First-principles data

When SrGeIrO6 (P312) is calculated with HSE06, the magnetic moment is 0.0 μB/atom.

When CsPtPb4 (I4/mcm) is calculated with r²SCAN, the calculated band gap is 0.0 eV.

When Rb2MnPdF6 (Fm-3m) (transition: Curie) is calculated with r2SCAN linear response, the mean-field Curie temperature by linear response is 678 K, the Curie-Weiss temperature by linear response is -421 K, the magnon bandwidth by linear response is 215 meV and the spin-wave stiffness by linear response is 756 meV Å².

When Hf7Ge3O20 (C2) is calculated with r²SCAN, the density is 9.14 g/cm³ and the energy above competing phases is 32 meV/atom.

We ran r2SCANh on Hg2Te2O7 (Imm2) and found that its volume is 14 Å³/atom. In experiments on Hg2Te2O7 (C2/c), the volume is 13.35 Å³/atom (diffraction).

We ran the filling of voids (a learned potential's choice of filling) on CsCl-type LaIn (Pm-3m) (element: H) and found that its H atoms taken up per formula unit is 2.

We ran evGW0 on SiO2N (R3) and found that its calculated band gap is 10.9 eV.

When zinc sulfate (Pc) is calculated with PBE, the formation energy is -1.4 eV/atom. In experiments on ZnSO4 (orthorhombic, Pnma), the formation enthalpy is -978.2 kJ/mol (298 K).

We ran r²SCAN on K3Pb4O6 (R3) and found that its magnetic moment is 0.0 μB/atom.

We ran r2SCAN+U+rVV10 on CsTlCr2Cl6 (Cc) and found that its largest atomic moment is 3.44 μB and its lead of parallel spins over the best other order is -17.7 meV per magnetic atom.

We ran r2SCAN+U on LaCrIrO6 (P312) and found that its largest atomic moment is 2.22 μB, its magnetisation is 0.00 T and its lead of parallel spins over the best other order is -206 meV per magnetic atom.

We ran HSE06 on LaZnNS (R3m) and found that its volume is 20 Å³/atom.